First-principles data

Ge(NH2)2 [Pbcn]
functional: r²SCAN+rVV10
volume per atom: 9 A^3/atom

CsIF2 [P4/mmm, tetragonal]
functional: r²SCAN+rVV10
volume per atom: 28 A^3/atom

SrCaN [R-3m, rhombohedral]
functional: optB86b-vdW
volume per atom: 26 A^3/atom

Zr4PSI4 [P2/m, monoclinic]
functional: LDA
volume per atom: 25 A^3/atom

ThIrSi [P6_3/mmc, hexagonal]
functional: r2SCAN
volume per atom: 21 A^3/atom

NdRh3B2 [P6/mmm, hexagonal]
functional: r²SCAN+rVV10
volume per atom: 13 A^3/atom
experimental value: volume 13.33 Å³/atom (diffraction)

Zr2NH2 [P-3m1, trigonal]
functional: r²SCAN+rVV10
volume per atom: 10 A^3/atom

HfZrSe3S3 [Pm]
functional: r²SCAN+rVV10
volume per atom: 22 A^3/atom

LiAlH4 [Cmmm, orthorhombic]
functional: r2SCAN
volume per atom: 9 A^3/atom
experimental value: LiAlH4 (P21/c): volume 11.47 Å³/atom (diffraction)

ZnSe6 [C2, monoclinic]
functional: r²SCAN+rVV10
volume per atom: 24 A^3/atom

PtSnSe [Pmn21]
functional: r²SCAN+rVV10
volume per atom: 22 A^3/atom

TlOCl [Pmmn, orthorhombic]
functional: r²SCAN+rVV10
volume per atom: 21 A^3/atom